DFT results

niobium(IV) telluride in P63/mmc, No. 194 was studied in rev-vdW-DF2, where its atomic volume equals 26.1 Å³/atom. Measurements on NbTe2 (C2/m) find a volume of 26.20 Å³/atom (diffraction).
Mo2RhNi in Pmmn, No. 59 was studied in PBEsol, where its E_f equals -0.13 eV/atom.
strontium superoxide in C2/c, No. 15 was studied in r2SCAN, where its average distance from the Sr site to its 14 nearest neighbors equals 2.796 Å.
Heusler MnCo2Ge (+1% biaxial strain in the (111) plane) was studied in rVV10, where its magnetic moment equals 1.25 μ_B/atom. Experiment gives unstrained MnCo2Ge (Fm-3m) a saturation moment per atom of 1.33 μB (bulk).
VNi2 in I4/mmm, No. 139 was studied in LDA, where its E_f equals -0.23 eV/atom.
In2Si2O7 in Fd-3m was studied in MACE-MPA-0+D3(BJ) (machine-learned potential), where its atomic volume equals 9.7 Å³/atom. When In2Si2O7 (C2/m) is measured, the volume is 11.89 Å³/atom (300 K, diffraction).
Al7PAs4Sb2 in R3m, No. 160 was studied in PET-MAD-S 1.6 (machine-learned potential), where its lowest optical phonon frequency at Γ (imaginary shown as negative) equals 37.60 cm⁻¹.
CO2 in P42/mnm (at 2 GPa) was studied in HSE06+D3, where its electron effective mass equals 0.72 mₑ.